BaH2 [P42/mnm, #136] was studied in r²SCAN+rVV10, where its volume per atom equals 24.7 A^3/atom. Experiment gives BaH2 (Pnma) a volume of 18.54 Å³/atom (diffraction). Ba2Al2GeSi [Pmm2, #25] was studied in r²SCAN, where its volume per atom equals 28.2 A^3/atom. Within r²SCAN, TiMoSn [Cmcm, #63] is found to have a volume per atom of 17.6 A^3/atom. Within r²SCAN, Tb3As2S [Immm, #71] is found to have a volume per atom of 23.7 A^3/atom.